Calculated properties

## orthorhombic BaAlO₄B (Pccn, #56)
r2SCAN, with faces that a learned potential relaxed and DFT didn't results
formation energy of a 5 nm particle, from slabs that a learned potential relaxed and DFT didn't: -3.020 eV per atom

## monoclinic SnZnPb₃Ge₄O₁₄ (C2, #5)
DFT (r2SCAN) results
density: 6.72 g/cm³
energy above competing phases: 12 meV/atom
cohesive energy: 4.67 eV/atom

## zinc-blende InP (F-43m)
r2SCAN+rVV10 results
volume: 25.5 Å³ per atom
experiment: volume = 25.03 Å³/atom (diffraction)

## three-coordinated O vacancy next to Sn and Ti dopants in the polar phase of HfO₂ (Δμ(O) = −4.5 eV)
VASP (PBEsol, Makov-Payne) results
depth of the first electron: 2.58 eV
optical depth of the first electron: 3.76 eV
binding energy: 0.665 eV

## orthorhombic LaTeCl (Pnma, #62)
DFT (r2SCAN) results
volume: 28.7 Å³ per atom

## Se–Al complex in the 4 µm Si layer doped at 5×10¹⁴ cm⁻³
VASP (PBE, full mesh) results
first level above the valence edge: 0.767 eV
last level's depth under the conduction edge: 0.387 eV
log10 of the dark current: -17.7 A/cm²

## hexagonal AcLa₂ (P6/mmm, #191), (21-30) surface
DFT (PBE) results
surface energy: 0.78 J/m²

## hexagonal SnTiCu₂ (P6₃/mmc, #194)
DFT (r2SCAN) results
density: 7.83 g/cm³
energy above competing phases: 68 meV/atom
cohesive energy: 4.03 eV/atom
states at Fermi level: 0.31 per eV per atom

## ZnGe5AsF (Imma)
DFT (r2SCAN) results
formation energy: -0.51 eV per atom

## orthorhombic InLi₃Cs₂O₄ (Ibam, #72)
DFT (r2SCAN) results
density: 4.81 g/cm³
energy above competing phases: 24 meV/atom
cohesive energy: 3.73 eV/atom

## orthorhombic Pd₄Nd₈CaBa₃O₂₀ (Fdd2, #43), spin-unpolarized
DFT (r2SCAN) results
density: 7.26 g/cm³

## orthorhombic Cu₂PbSiS₄ (Pmn2₁, #31), (110) surface, against: CdTe
r2SCAN+rVV10 results
semilocal ionisation energy: 4.51 eV
semilocal electron affinity: 2.98 eV

## orthorhombic CuY₂KS₄ (Cmcm, #63)
r2SCAN+rVV10 results
volume: 22.4 Å³ per atom
experiment: volume = 22.50 Å³/atom (diffraction)

## Si: the Si(001) surface with 2 N, 1 O and 1 H added, and 1 Si removed, structure b2fb27
Our DFT code (PBEsol) results
energy from the start: -1.57 eV

## Rb2NiF6 (Fm-3m)
DFT (r2SCAN) results
hole self-trapping energy: 0.78 eV
depth of the self-trapped hole's level: 1.64 eV

## Ga-doped SiGe (45% Ge, [Ga] = 10^20 cm⁻³) grown at 600 °C
Our DFT code (r2SCAN) results
remark: in holes, at the solubility limit
log10 of the doping limit per cm³: 20.27

## beta-gallia
an optimally tuned hybrid (PBE-based, with a spin-orbit correction) results
computed excess of the least direct gap over the band gap, by the optimally tuned hybrid: 0.00 eV

## cubic lithium aluminide (LiAl) (Pm-3m, #221)
r2SCAN+rVV10 results
density: 1.85 g/cm³
cohesive energy: 2.76 eV/atom
states at Fermi level: 0.224 per eV per atom
experiment: LiAl (δ, cubic, Fd-3m): density = 1.725 g/cm³

## tetragonal In₅CuSe₈ (P-42m, #111), (001) surface
the study of adsorption in HSE06 (starting from r2SCAN+rVV10's structures) results
adsorption energy of CO by HSE06: -0.41 eV

## LiCl·H2O (Amm2)
DFT (r2SCAN) results
volume: 12.8 Å³ per atom
experiment: LiH2ClO (Cmcm): volume = 11.10 Å³/atom (diffraction)

## orthorhombic Cs₂B₉C₂N₇ (Amm2, #38)
DFT (r2SCAN) results
mean surface energy of the equilibrium shape: 0.59 J/m²
share of the equilibrium shape on its main form of face: 74 %
flatness of the equilibrium shape: 6.21

## orthorhombic Sc₄SrSi₄ (Pmmn, #59)
DFT (r2SCAN) results
formation energy: -0.72 eV per atom

## trigonal Ti₆N₂H (P-31m, #162)
DFT (r2SCAN) results
formation energy: -1.03 eV per atom

## trigonal CdPbI₃ (P-31m, #162)
hybrid DFT (HSE06) results
computed least direct gap: 1.38 eV

## orthorhombic NbBaRbS₄ (Pnma, #62)
DFT (r2SCAN) results
magnetic moment: 0.00 μB per atom

## YZrSi2 (Pmn21)
DFT (r2SCAN) results
density: 5.02 g/cm³
energy above competing phases: 42 meV/atom
cohesive energy: 5.69 eV/atom
states at Fermi level: 0.45 per eV per atom

## NV⁻ in 3C-SiC (back-site Sn, [¹³C] = 2.48%, [²⁹Si] = 1.8%)
r2SCAN hyperfine tensors results
nuclear memories per centre: 0.535

## wurtzite magnesium monosulfide
DFT (r2SCAN) results
formation energy: -1.65 eV per atom
experiment: MgS (cubic, Fm-3m): formation enthalpy = -345.6 kJ/mol (298 K)

## rhombohedral LuNaTe₂ (R-3m, #166)
DFT (r2SCAN) results
volume: 30.6 Å³ per atom

## ZrSBr (F-43m)
DFT (r2SCAN) results
computed band gap: 0.20 eV

## rhombohedral CuYOS (R-3m, #166)
r2SCAN, with faces that a learned potential relaxed and DFT didn't results
formation energy of a 5 nm particle, from slabs that a learned potential relaxed and DFT didn't: -2.163 eV per atom

## H|Si1Ge2Si1|NC at +3% strain with 10.5×10¹² electrons per cm²
Our DFT code (LDA, charged gate) results
Stark shift of the gap: -31 meV